| crystal | space group | case | theory | result | experiment |
|---|---|---|---|---|---|
| TaP (tantalum monophosphide) | #109 | at p = 2 GPa | DFT-PBEsol | GH 123.8 GPa; Hill-averaged Young's modulus 314.6 GPa; C11 381.2 GPa; C12 192.2 GPa; C13 154.0 GPa; C33 310.5 GPa | - |
| Hf3ZrN4 | P-6m2 | - | DFT-PBEsol | GH 173.7 GPa; Hill-averaged Young's modulus 430.5 GPa; C11 539.3 GPa; C12 148.6 GPa; C13 134.8 GPa; C33 565.3 GPa | - |
| intermetallic AgCuPt | #216 | - | PET-OMat-S (machine-learned potential) | GH 21.18 GPa; Hill-averaged Young's modulus 59.97 GPa; C11 145.0 GPa; C12 105.2 GPa; C44 22.10 GPa; ν_VRH 0.416 | - |
| gamma-CuTi-type ZrAg | - | - | PET-OMAD-S (machine-learned potential) | GH 45.08 GPa; Hill-averaged Young's modulus 119.0 GPa; C11 137.7 GPa; C12 106.0 GPa; C13 86.92 GPa; C33 155.3 GPa | - |
| zinc mercury telluride (ZnHgTe2) | #115 | - | DFT-PBEsol | GH 17.53 GPa; Hill-averaged Young's modulus 46.68 GPa; frequency of the highest optical mode at Γ in the computed cell 174.8 cm-1; energy relative to the composition-weighted average of ZnTe and HgTe in their F-43m forms 12.77 meV/atom; ν_VRH 0.332; longitudinal sound velocity vl (polycrystalline) 3.167 km/s | - |
| wurtzite gallium(III) nitride | #186 | (11-20) in-plane biaxial strain of -1.6% | DFT-PBEsol | GH 106.7 GPa; Hill-averaged Young's modulus 273.4 GPa; ΔE vs. the undeformed cell 7.868 meV/atom; ν_VRH 0.281; longitudinal sound velocity vl (polycrystalline) 7.491 km/s | unstrained GaN (P63mc): shear modulus = 118 GPa, Young's modulus = 295 GPa (nanoindentation), Poisson's ratio = 0.183 (298 K); unstrained GaN (wurtzite, P63mc): longitudinal speed of sound = 8 km/s |
| barium gold antimonide (BaAuSb) | #194 | - | PET-OMAD-S (machine-learned potential) | GH 27.41 GPa; Hill-averaged Young's modulus 69.25 GPa; C11 112.0 GPa; C12 44.34 GPa; C13 26.40 GPa; C33 55.06 GPa | - |
| SrAl4 | Fmmm | - | PET-OMAD-S (machine-learned potential) | GH 13.40 GPa; Hill-averaged Young's modulus 37.02 GPa; ν_VRH 0.381; longitudinal sound velocity vl (polycrystalline) 4.833 km/s; transverse sound velocity vt of the polycrystalline aggregate 2.119 km/s; Debye temperature ΘD from the average sound velocity 255.1 K | - |
| hafnium titanium nitride (HfTiN2) | #160 | - | PET-MAD-S 1.6 (machine-learned potential) | GH 76.75 GPa; Hill-averaged Young's modulus 202.6 GPa; C11 296.5 GPa; C12 145.3 GPa; C13 122.1 GPa; C33 311.7 GPa | - |
| antifluorite lithia | - | at p = 10 GPa | PET-OMAD-S (machine-learned potential) | GH 85.61 GPa; Hill-averaged Young's modulus 206.3 GPa; C11 255.3 GPa; C12 47.08 GPa; C44 75.10 GPa; ν_VRH 0.205 | Li2O (Fm-3m) at ambient pressure: Young's modulus = 140 GPa (ceramic), C11 = 216 GPa, C12 = 21.5 GPa (300 K, inelastic neutron scattering), C44 = 59 GPa (300 K, inelastic neutron scattering) |
| zircon-type lutetium orthophosphate | - | at p = 6 GPa | DFT-PBEsol | GH 75.54 GPa; Hill-averaged Young's modulus 200.0 GPa; C11 357.3 GPa; C12 50.12 GPa; C13 123.6 GPa | LuPO4 (I41/amd) at ambient pressure: shear modulus = 73.3 GPa (Hill average of elastic constants measured by Brillouin scattering), Young's modulus = 192.1 GPa (Hill average of elastic constants measured by Brillouin scattering), C11 = 320 GPa (Brillouin scattering), C12 = 36 GPa (Brillouin scattering), C13 = 115 GPa (Brillouin scattering) |
| scandium aluminum nitride (ScAlN2) | #156 | (0001) in-plane biaxial strain of +2.4% | DFT-PBEsol | GH 39.21 GPa; Hill-averaged Young's modulus 104.2 GPa; C11 262.9 GPa; C12 133.8 GPa; C13 134.1 GPa | - |
| Zr2HfCN2 | #139 | - | MACE-MPA-0 (machine-learned potential) | GH 167.2 GPa; Hill-averaged Young's modulus 414.6 GPa; C11 492.8 GPa; C12 190.3 GPa; C13 127.1 GPa; C33 516.8 GPa | - |
| rubidium oxide (RbO) | #194 | - | DFT-PBEsol | GH 12.00 GPa; Hill-averaged Young's modulus 31.51 GPa; C11 60.70 GPa; C12 44.12 GPa; C13 14.46 GPa | - |
| antifluorite K2Se | Fm-3m | at 3 GPa | DFT-PBEsol | GH 8.25 GPa; Hill-averaged Young's modulus 22.68 GPa; C11 42.03 GPa; C12 24.03 GPa; C44 7.79 GPa | - |
| CuInS2 (copper indium disulfide) | #166 | - | DFT-PBE | GH 13.51 GPa; Hill-averaged Young's modulus 37.60 GPa; C11 71.98 GPa; C12 30.82 GPa; C13 44.78 GPa | - |
| WC-type tungsten mononitride | - | - | PET-OMAD-S (machine-learned potential) | GH 119.2 GPa; Hill-averaged Young's modulus 322.0 GPa; C11 556.4 GPa; C12 212.5 GPa; C13 287.2 GPa; C33 573.2 GPa | WN (phase not stated): Young's modulus = 390 GPa (single crystal) |
| zircon-type LuVO4 | I41/amd | - | PET-OMAD-S (machine-learned potential) | GH 48.62 GPa; Hill-averaged Young's modulus 127.3 GPa; C11 194.9 GPa; C12 61.35 GPa; C13 60.30 GPa; C33 256.6 GPa | - |
| NaCl-type sodium iodide | - | - | DFT (LDA) | GH 10.74 GPa; Hill-averaged Young's modulus 27.50 GPa; C11 44.41 GPa; C12 9.04 GPa; C44 7.60 GPa | shear modulus = 8.5 GPa (cubic, 293 K, polycrystal average from single-crystal data), Young's modulus = 22 GPa, C11 = 30.07 GPa (cubic, single crystal, 300 K), C12 = 9.15 GPa (NaCl type, single crystal, 298 K, adiabatic), C44 = 7.4 GPa (NaCl structure, single crystal, 298 K, adiabatic, ultrasonic) |
| NaCl-type lanthanum monobismuthide | - | - | DFT-PBEsol | GH 28.25 GPa; Hill-averaged Young's modulus 71.94 GPa; C11 133.0 GPa; C12 12.79 GPa; C44 16.11 GPa; frequency of the highest optical mode at Γ in the computed cell 122.5 cm-1 | - |
| B2 ScCd | - | - | PET-MAD-S 1.6 (machine-learned potential) | GH 35.27 GPa; Hill-averaged Young's modulus 89.63 GPa; C11 88.33 GPa; C12 53.47 GPa; C44 56.34 GPa; ν_VRH 0.271 | - |
| A15 trivanadium silicide | - | - | PET-OMAD-S (machine-learned potential) | GH 86.02 GPa; Hill-averaged Young's modulus 224.0 GPa; C11 315.1 GPa; C12 125.2 GPa; C44 80.56 GPa; ν_VRH 0.302 | Young's modulus = 213 GPa (ultrasonic), C11 = 233.6 GPa (single crystal, 77 K, ultrasonic), C12 = 151 GPa (single crystal, 77 K, ultrasonic), C44 = 76.6 GPa (4.2 K), Poisson's ratio = 0.298 |
| intermetallic Li7Zn | #187 | - | PET-OMAD-S (machine-learned potential) | GH 9.96 GPa; Hill-averaged Young's modulus 25.08 GPa; frequency of the highest optical mode at Γ in the computed cell 388.3 cm-1; enthalpy of mixing ΔH_mix with respect to pure P63/mmc lithium and P63/mmc zinc -27.81 meV/atom; ν_VRH 0.259; longitudinal sound velocity vl (polycrystalline) 4.773 km/s | - |
| WSiC2 | #186 | - | PET-OMAD-S (machine-learned potential) | GH 77.20 GPa; Hill-averaged Young's modulus 207.8 GPa; C11 338.8 GPa; C12 149.2 GPa; C13 153.5 GPa; C33 453.4 GPa | - |